First-principles data

r²SCAN run on ZnS (Pbam) finished: V/N = 20.0 A^3/atom; vs measured: ZnS (10-layer polytype, P63mc): volume 19.76 Å³/atom (diffraction)
r2SCAN+rVV10 run on ZnAl₂S₄(100) [Fd-3m] covered by LiCl(100) [Fm-3m] finished: work of separation (WoS) = 0.204 J/m2, smallest cross-interface atomic separation = 2.57 Å, dipole potential step across the interface = -0.451 eV
HSE06 with r2SCAN's spin-orbit shift run on WS2 on PtTeS finished: computed band gap of PtTeS = 1.23 eV, computed band gap of WS₂ = 2.04 eV
r2SCAN+rVV10 with HSE06 band edges run on Fm-3m Na2O(111) on R-3m RbHoO2(10-14) (remark: 4f levels left out) finished: valence band offset Ev(Na₂O) − Ev(RbHoO₂) = 0.178 eV, conduction band offset Ec(Na₂O) − Ec(RbHoO₂) = -1.29 eV
r2SCAN+rVV10 with HSE06 band edges run on HfTe₂(0001) [P-3m1] deposited on Ga₂O₃(0001) [R-3c] (remark: this method failed a lab check: a barrier's change between two metals on one substrate) finished: ΦBn = 2.23 eV, ΦBp = 2.40 eV
r²SCAN run on B₂Co₂Y (I4/mmm, no. 139) finished: total magnetic moment per atom = 0.00 μB per atom
r2SCAN+rVV10 run on AuZn(100) [Pm-3m] covered by HfN(100) [Fm-3m] finished: work of separation (WoS) = 2.43 J/m2, smallest cross-interface atomic separation = 2.85 Å, interfacial contact potential = -2.74 eV
r2SCAN+rVV10 run on Ge₂O₇Si₂ (C2/c, no. 15) finished: interfacial adhesion work W_adh with Ag(001) at the r²SCAN+rVV10 level = 2.05 J/m2, interfacial energy γ with the silver (001) surface calculated using r2SCAN+rVV10 = 0.69 J/m2, Wad/W_coh with Ag(001) (r²SCAN+rVV10) = 0.80
r2SCAN+rVV10 with HSE06 band edges run on Pnma CaTiO3(100) on P42/mnm TiO2(100) finished: valence band offset Ev(CaTiO₃) − Ev(TiO₂) = -0.830 eV, conduction band offset Ec(CaTiO₃) − Ec(TiO₂) = -0.278 eV
r2SCAN+rVV10 run on P63/mmc Ti(0001) on Pbcm PbO(100) finished: smallest cross-interface atomic separation = 1.80 Å, dipole potential step across the interface = 1.51 eV
r2SCAN+rVV10 with HSE06 band edges run on F-43m ZnS(110) on Immm LiC(112), fit 2 finished: valence band offset Ev(ZnS) − Ev(LiC) = 1.28 eV, conduction band offset Ec(ZnS) − Ec(LiC) = 0.0398 eV
r2SCAN+rVV10 with HSE06 band edges run on GaN(10-10) [P6₃mc]/ZrO₂(111) [Fm-3m] heterostructure finished: valence band offset Ev(GaN) − Ev(ZrO₂) = 1.54 eV, conduction band offset Ec(GaN) − Ec(ZrO₂) = -0.255 eV; vs measured: the interface of GaN with ZrO2: valence band offset 1 eV (GaN's edge is the higher, film, ZrO2 by atomic layer deposition, XPS), conduction band offset 1.2 eV (ZrO2's edge is the higher, film, ZrO2 by atomic layer deposition, XPS)